Fe<sub>3</sub>Zn<sub>2</sub>B (space group P4<sub>1</sub>32); r²SCAN; formation energy -0.04 eV per atom
α-ThSi2-type lanthanum disilicide; r²SCAN; theoretical density 4.94 g/cm³; formation energy with respect to competing phases -13 meV/atom; cohesion energy 5.13 eV per atom; DOS at E<sub>F</sub> 0.44 per eV per atom [experimental value: density = 5 g/cm³ (tetragonal, ThSi2 type)]
Gd<sub>2</sub>MgB<sub>4</sub>O<sub>10</sub> (space group P2<sub>1</sub>/c); an estimate of Ce³⁺'s light (r2SCAN+U ΔSCF and a learned potential's force constants); estimated ΔE<sub>Stokes</sub>(Ce³⁺) 0.14 eV; estimated bandwidth of each component of the Ce³⁺ emission doublet at room temperature 171 meV
arsenic monosulfide (space group C2/c); G0W0 with spin-orbit coupling; computed band gap 2.88 eV [experimental value: As4S4 (P21/c): band gap = 2.4 eV (single crystal, photoconductivity threshold)]
potassium dihydrogen orthovanadate (space group P2<sub>1</sub>); G0W0@r2SCAN; lowest direct r2SCAN+G0W0 bandgap 6.71 eV; E<sub>g</sub>,dir − E<sub>g</sub> (G0W0 on r2SCAN) 0.09 eV
Ga<sub>4</sub>Al<sub>2</sub>SbAs<sub>5</sub> (11-20) (space group P3m1); r2SCAN+rVV10; ionization energy 4.97 eV
Zn<sub>15</sub>Sn<sub>8</sub>GeO<sub>32</sub> (space group C2/m); r2SCANh; magnetization M 0.00 μ_B/atom
La<sub>9</sub>ThAl<sub>2</sub>N<sub>5</sub> (space group P4/mmm); PBEsol; theoretical density 6.78 g/cm³; formation energy with respect to competing phases 23 meV/atom; DOS at E<sub>F</sub> 0.59 per eV per atom
Ti9C8 (space group R-3), (2-1-16) surface; r²SCAN; work function φ 4.06 eV
In2AsSe (space group P-3m1); r2SCAN+rVV10; bulk elastic modulus 37 GPa
Sr<sub>4</sub>As<sub>2</sub>O (space group I4/mmm); G0W0@r2SCAN (with r2SCAN's spin-orbit coupling added); computed minimum direct band gap (G0W0+SOC) 2.40 eV; computed energy difference between the lowest direct and fundamental quasiparticle gaps (G₀W₀ including spin–orbit coupling) 0.06 eV
Cs<sub>2</sub>LiAlCl<sub>6</sub> (space group Fm-3m); r²SCAN; elastic shear modulus 12 GPa; Young's modulus E 32 GPa